First-principles data

CsRbAu2 (Fm-3m, no. 225) | GGA-PBE | mean atomic volume 40 Å³/atom
rock-salt YN (Fm-3m) | LAK | mean atomic volume 15 Å³/atom; vs experiment: volume 14.65 Å³/atom (diffraction)
InAl2Sb3 (Imm2, no. 44) | PET-MAD-S 1.6 (machine-learned potential) | mean atomic volume 31 Å³/atom
AlB2-type TaB2 (P6/mmm, no. 191) | GGA-PBEsol | mean atomic volume 9 Å³/atom; vs experiment: volume 8.90 Å³/atom (diffraction)
simple cubic Bi (Pm-3m) | rSCAN | mean atomic volume 35 Å³/atom; vs experiment: Bi (R-3m): volume 35.38 Å³/atom (diffraction)
NiAgSi4 (P4/mmm, no. 123), -1% biaxial strain in the (001) plane | SevenNet-0 (machine-learned potential) | mean atomic volume 16 Å³/atom
SrCaTa2O6 (Imm2, no. 44), -1.2% biaxial strain in the (001) plane | PET-OMAD-S (machine-learned potential) | mean atomic volume 12 Å³/atom
GeSi2 (Imm2, no. 44) | Tersoff (force field) | mean atomic volume 21 Å³/atom
thiospinel CuCo2S4, at 2.5 GPa | GGA-PBEsol | mean atomic volume 14 Å³/atom; vs experiment: CuCo2S4 (Fd-3m) at ambient pressure: volume 15.14 Å³/atom (diffraction)
LiInSn (P63/mmc, no. 194) | PET-OMAD-S (machine-learned potential) | mean atomic volume 23 Å³/atom; vs experiment: LiInSn (F-43m): volume 24.80 Å³/atom (diffraction)
CsRbTl2Cl6 (F-43m, no. 216) | GGA-PBEsol | mean atomic volume 33 Å³/atom
CdZn2In2O6 (R3m, no. 160) | GGA-PBEsol | mean atomic volume 13 Å³/atom
B2 ScAg (Pm-3m, no. 221) | PET-MAD-S 1.6 (machine-learned potential) | mean atomic volume 20 Å³/atom; vs experiment: volume 19.86 Å³/atom (diffraction)
AgCu2Ga (F-43m) | GGA-PBEsol | mean atomic volume 14 Å³/atom
RuCoNiSi6 (P3m1, no. 156) | MACE-MPA-0 (machine-learned potential) | mean atomic volume 14 Å³/atom
HgZnTe2 (P-4m2), -2.25% uniaxial strain along [110] | Stillinger-Weber (force field) | mean atomic volume 31 Å³/atom